First-principles data

In experiments on BaSi6 (Cmcm), a = 4.485, b = 10.375, c = 11.969 Å (X-ray powder diffraction, on the paper's own axes). Within r2SCAN, orthorhombic BaSi6 (Cmcm, orthorhombic) is found to have a lattice parameter a of 4.484 Å, a lattice constant b of 10.40 Å and a unit-cell edge length c of 12.04 Å. Vac_O (q = 0) in monoclinic Cu3F4H2O2 (P2_1/c, monoclinic) (44 atoms/cell) was studied in PBEsol (remark: not the ground state), where its calculated E_gap (HOMO-LUMO) equals 0.042 eV.